{"formula": "Cu5Sn", "sg": "No. 65", "xc": "r2SCAN meta-GGA", "interband ε2 at 0.5 eV": 72, "interband ε2 at 0.75 eV": 25, "interband ε2 at 1 eV": 18, "interband ε2 at 1.25 eV": 7.9, "interband ε2 at 1.5 eV": 5.5, "interband ε2 at 2 eV": 6.8}
{"formula": "Y2CoGaC", "sg": "P4/mmm", "xc": "r2SCAN meta-GGA", "volume per atom [Å3/atom]": 18.3}
{"formula": "Ca3WO6", "sg": "C2/m", "experimental value": "Ca3WO6 (P21/c): band gap = 3.6 eV (powder, diffuse reflectance)", "xc": "r2SCAN meta-GGA", "calculated smallest valence-to-conduction band separation at the same k-point [eV]": 3.58, "calculated band gap including spin-orbit coupling [eV]": 3.52}
{"formula": "Sn2TeBr2", "sg": "No. 166", "xc": "r2SCAN meta-GGA", "r2SCAN gap without SOC [eV]": 1.35}
{"formula": "ordered Cs1.5Rb0.5TlI3", "sg": "No. 12", "xc": "r2SCAN+rVV10", "n(Cs 5p) per atom summed over filled states": 6.0, "normalized first moment of the occupied Cs 5p projected density of states about the VBM [eV]": -7.36, "n(Rb 4p) per atom summed over filled states": 6.0, "normalized first moment of the occupied Rb 4p projected density of states about the VBM [eV]": -9.74, "n(Tl 6s) per atom summed over filled states": 2.0, "normalized first moment of the occupied Tl 6s projected density of states about the VBM [eV]": -3.60}
{"formula": "Hf4GaSi", "sg": "P4/mcc", "xc": "r2SCAN meta-GGA", "Hf-5d N(EF) per eV per Hf atom": 0.70, "Ga-4s N(EF) per eV per Ga atom": 0.014, "Ga-4p N(EF) per eV per Ga atom": 0.27, "Si-3p N(EF) per eV per Si atom": 0.12}
{"formula": "SrLaAuSi3", "sg": "No. 69", "xc": "r2SCAN meta-GGA", "Sr-4d N(EF) per eV per Sr atom": 0.42, "La-5d N(EF) per eV per La atom": 1.19, "La-4f N(EF) per eV per La atom": 0.070, "Au-5d N(EF) per eV per Au atom": 0.099, "Si-3p N(EF) per eV per Si atom": 0.18}
{"formula": "HfMnFeAl", "sg": "F-43m", "xc": "r2SCAN + SOC", "spin part of the magnetisation [T]": 0.79}